{"compound": "Sr2ZnN2", "space_group": "#139", "method": "PET-MAD-S 1.6 (machine-learned potential)", "cell volume per atom [Å3/atom]": 19, "expt.": "volume 19.24 Å³/atom (diffraction)"}
{"compound": "WN", "space_group": "#186", "system": "under an applied pressure of 8 GPa", "method": "DFT-PBE", "cell volume per atom [Å3/atom]": 12, "expt.": "WN (P-6m2) at ambient pressure: volume 10.23 Å³/atom (diffraction)"}
{"compound": "AlGa2N3", "space_group": "P3m1", "method": "MACE-MPA-0+D3(BJ) (machine-learned potential)", "cell volume per atom [Å3/atom]": 11}
{"compound": "In2Al2As3P", "space_group": "Fmm2", "method": "DFT (r2SCAN)", "cell volume per atom [Å3/atom]": 25}
{"compound": "gamma-TiH", "space_group": "#131", "system": "under an applied pressure of 7.5 GPa", "method": "DFT-PBE", "cell volume per atom [Å3/atom]": 9}
{"compound": "TiSnS3Se", "space_group": "#156", "method": "PBE+D3(BJ)", "cell volume per atom [Å3/atom]": 21}
{"compound": "ZrSn2S3Se3", "space_group": "#8", "method": "r2SCAN+rVV10", "cell volume per atom [Å3/atom]": 25}
{"compound": "tetragonal Ta5Si3", "system": "(110)-plane biaxial strain: -3%", "method": "DFT-PBE", "cell volume per atom [Å3/atom]": 15, "expt.": "unstrained Ta5Si3 (I4/mcm): volume 15.76 Å³/atom (diffraction)"}
{"compound": "RuCo2PtSi8", "space_group": "#10", "method": "MACE-MPA-0 (machine-learned potential)", "cell volume per atom [Å3/atom]": 14}
{"compound": "La5YO9", "space_group": "#146", "method": "DFT-PBE", "cell volume per atom [Å3/atom]": 16}
{"compound": "Ag2Se", "space_group": "Fm-3m", "system": "+1.2% biaxial strain in the (001) plane", "method": "DFT-PBE", "cell volume per atom [Å3/atom]": 22, "expt.": "unstrained Ag2Se (P212121): volume 19.86 Å³/atom (290 K, diffraction)"}
{"compound": "TaNb2P3", "space_group": "#139", "method": "DFT-PBEsol", "cell volume per atom [Å3/atom]": 16}
{"compound": "ZrO2", "space_group": "Pnma", "method": "MACE-MPA-0 (machine-learned potential)", "cell volume per atom [Å3/atom]": 22, "expt.": "ZrO2 (P21/c): volume 11.70 Å³/atom (diffraction)"}
{"compound": "Ni3Sn4", "space_group": "#12", "system": "uniaxial strain ∥ [010]: +1%", "method": "DFT-PBE", "cell volume per atom [Å3/atom]": 18, "expt.": "unstrained Ni3Sn4 (C2/m): volume 17.86 Å³/atom (diffraction)"}
{"compound": "RuRhTi2", "space_group": "#123", "method": "DFT-PBEsol", "cell volume per atom [Å3/atom]": 14}
{"compound": "La3TiAl2O9", "space_group": "Cmmm", "method": "DFT (r2SCAN)", "cell volume per atom [Å3/atom]": 11}
{"compound": "AlAs", "method": "PW91", "cell volume per atom [Å3/atom]": 24, "expt.": "volume 22.67 Å³/atom (diffraction)"}
{"compound": "HgPtSb", "space_group": "#129", "system": "under an applied pressure of 1.5 GPa", "method": "DFT (r2SCAN)", "cell volume per atom [Å3/atom]": 21}
{"compound": "AlN", "space_group": "#194", "system": "atoms initially in the NiAs-type arrangement", "method": "MACE-MPA-0 (machine-learned potential)", "cell volume per atom [Å3/atom]": 8, "expt.": "AlN (P63mc): volume 10.43 Å³/atom (diffraction)"}
{"compound": "Sn2CGe", "space_group": "#160", "method": "DFT (LDA)", "cell volume per atom [Å3/atom]": 22}
{"compound": "cubic SrTiO3", "space_group": "Pm-3m", "method": "LAK", "cell volume per atom [Å3/atom]": 12, "expt.": "volume 11.91 Å³/atom (diffraction)"}
{"compound": "CdCoC2S6", "space_group": "#148", "method": "PET-OMat-S (machine-learned potential)", "cell volume per atom [Å3/atom]": 17}
{"compound": "delafossite CuTaN2", "system": "(0001)-plane biaxial strain: +1.2%", "method": "MACE-MPA-0 (machine-learned potential)", "cell volume per atom [Å3/atom]": 13, "expt.": "unstrained CuTaN2 (R-3m): volume 12.38 Å³/atom (293 K, diffraction)"}
{"compound": "ordered HgSe0.25Te0.75", "space_group": "#160", "system": "uniaxial strain ∥ [0001]: +1%", "method": "DFT-PBE", "cell volume per atom [Å3/atom]": 36}